{"formula": "AlTlLi₂Se₄", "sg": "I4̄", "xc": "r2SCAN", "mean atomic volume [Å3/atom]": 25}
{"formula": "silver aluminum diselenide", "sg": "P4̄m2", "case": "+0.75% biaxial strain in the (001) plane", "expt.": "unstrained AgAlSe2 (I-42d): band gap 2.7 eV (powder, diffuse reflectance)", "xc": "mTASK", "calculated VBM–CBM gap [eV]": 2.6}
{"formula": "Ga₃Ni₄Ge", "sg": "P4/mmm", "xc": "HSE06", "formation energy [eV atom⁻¹]": -0.4}
{"formula": "MgCaLi₂Br₄Cl₂", "sg": "P1", "case": "+1% uniaxial strain along [010]", "xc": "PBEsol", "remark": "without LO-TO splitting", "maximum zone-center phonon frequency (no LO-TO splitting) [1/cm]": 293}
{"formula": "CuAgSrGe₂", "sg": "I4̄m2", "xc": "PET-OMat-S (machine-learned potential)", "lowest optical-branch frequency at the BZ center (negative for an imaginary mode) [1/cm]": 60.68}
{"formula": "ZrSn2SiO8", "sg": "Cmm2", "xc": "PBEsol", "mean atomic volume [Å3/atom]": 11}
{"formula": "ScInPbI6", "sg": "P312", "xc": "LDA", "electron band mass [m₀]": 1.98}
{"formula": "BiSc₂NaO₆", "sg": "R3", "xc": "r2SCAN+D3(BJ)-ATM", "mean atomic volume [Å3/atom]": 13}